Simulation summary

DFT (r2SCAN) predicts that Mg5ZnO6 in P-3m1 (+2.25% biaxial strain in the (0001) plane, other dimensions held) has a theoretical band gap of 4.0 eV.

hybrid DFT (HSE06) gives CaGeIn4O8 in R3m a theoretical smallest direct gap of 2.726 eV.

r2SCAN+SOC predicts that Cu2HgPbS4 in I-42m (at 2 GPa) has a volume of 21 Å³/atom.

DFT (r2SCAN) gives I6 Li1 Rb2 Y1 in Fm-3m, cubic (on the lattice of Cs2LiYI6) (remark: without LO-TO splitting) a highest zone-center phonon of 187 cm-1.

DFT (r2SCAN) gives O3 Sn1 Zn1 in Amm2, orthorhombic an electron effective mass of 0.26 m_e.

DFT (r2SCAN) gives Ba3 Se2 Sr3 Te4 in C2, monoclinic a mean distance from Sr to its 6 nearest neighbours of 3.348 Å and a mean distance from Ba to its 6 nearest neighbours of 3.415 Å.

r2SCAN+SOC predicts that C2 Si1 Ta2 V1 in I4mm, tetragonal has a formation energy of -0.4 eV/atom.

HSEsol predicts that NaCuO in I4/mmm has a theoretical smallest direct gap of 2.789 eV.

SG4 gives Au3 Cu3 In2 Pd3 Sn1 in P-1, triclinic a volume of 16 Å³/atom.

hybrid DFT (HSE06) predicts that Eu2 Se1 Te1 in Pmmn, orthorhombic (remark: doubtful: it includes the strain energy of another functional's geometry) has a formation energy of -2.0 eV/atom.

DFT (PBEsol) gives YScIn2N4 in I4/mmm (at 8 GPa) a lowest optical phonon at the zone centre (negative if imaginary) of 110.2 cm⁻¹.

hybrid DFT (HSE06) gives Pd3 S1 in Cmcm, orthorhombic a formation energy of -0.4 eV/atom.

WC predicts that Ag1 S1 Sb1 in Pmn2_1, orthorhombic (remark: doubtful: it includes the strain energy of another functional's geometry) has a formation energy of -0.1 eV/atom.

rVV10 gives SrAu2MgGe in Imm2 a volume of 23 Å³/atom.

DFT (PBEsol) gives Sc2Ru3Al in Cmmm a volume of 15 Å³/atom.

DFT (PBEsol) gives Ba2 Ge3 Rh2 Si3 in C2, monoclinic (-1.5% uniaxial strain along [001]) a volume of 20 Å³/atom.

DFT (PBEsol) predicts that Al3 C1 N2 Zr6 in C2/m, monoclinic (remark: without LO-TO splitting) has a highest zone-center phonon of 607 cm-1.

SCAN gives Ba2AgP in R3m a theoretical band gap of 1.0 eV.

DFT (PBEsol) predicts that Co1 Mn2 Sn1 in F-43m, cubic (+2.4% uniaxial strain along [111], other dimensions held) (remark: doubtful) has a magnetic moment of 0.7 μB/atom. Experimentally, unstrained Co1 Mn2 Sn1 (F-43m) has a saturation moment per atom of 0.745 μB (polycrystal, 5 K, SQUID).

DFT (r2SCAN) predicts that C1 Lu2 Zn1 in P6_3/mmc, hexagonal has a density of states within about 0.2 eV of the Fermi level of 0.926 states/eV per atom.

SCAN gives Sr2CuZn in Amm2 a density of states within about 0.2 eV of the Fermi level of 0.613 states/eV per atom and a mean Fermi velocity of 4.675 10⁵ m/s.

PET-MAD-S 1.6 (machine-learned potential) predicts that Mg2Sn2P3As in C2 has a volume of 26 Å³/atom.

DFT (PBEsol) gives Ca3 N2 in P-3m1, trigonal (remark: without LO-TO splitting) a highest zone-center phonon of 410 cm-1.

PET-MAD-S 1.6 (machine-learned potential) gives Cs2Ta2TeSSe4 in P1 a bulk modulus of 15 GPa.

hybrid DFT (HSE06) gives NiAuBi2 in P-3m1 (remark: doubtful: differences from other cells or methods may come from unequal k-meshes, smearings or other settings; without LO-TO splitting) a highest zone-center phonon of 173 cm-1.

DFT (PBEsol) predicts that Co4 Zn1 in I4/m, tetragonal (at 16 GPa) has a density of states within about 0.2 eV of the Fermi level of 1.118 states/eV per atom, a spin polarisation near the Fermi level of -63.08 % and a largest spin moment on one atom of 1.444 μB.

DFT (PBEsol) gives AgNO3 in R-3c (remark: without LO-TO splitting) a highest zone-center phonon of 1308 cm-1.

MS-B86bl gives CdZn2Se2S in Cc an electron effective mass of 0.12 m_e.

MACE-MPA-0 (machine-learned potential) gives Mn2 N1 in P6_3/mmc, hexagonal (+1.2% biaxial strain in the (0001) plane) an energy relative to the unstrained cell of 2.741 meV/atom and a mean in-plane stress, positive in tension of 3.927 GPa.

DFT (PBEsol) gives Li1 N1 O1 Zr1 in P-6m2, hexagonal (remark: doubtful: two programs disagree under PBEsol) a mean lattice thermal conductivity at 300 K of 26.16 W/(m K), a lattice thermal conductivity across the c axis at 300 K of 20.12 W/(m K), a lattice thermal conductivity along the c axis at 300 K of 38.23 W/(m K) and a mean lattice thermal conductivity at 300 K with a single isotope of each element of 26.78 W/(m K).

rVV10 predicts that Cu2Bi2O2SSe in P4mm (+2.4% uniaxial strain along [001]) has a volume of 18 Å³/atom.

DFT (r2SCAN) gives Cd1 Mg1 Te5 Zn3 in R3m, rhombohedral a volume of 31 Å³/atom.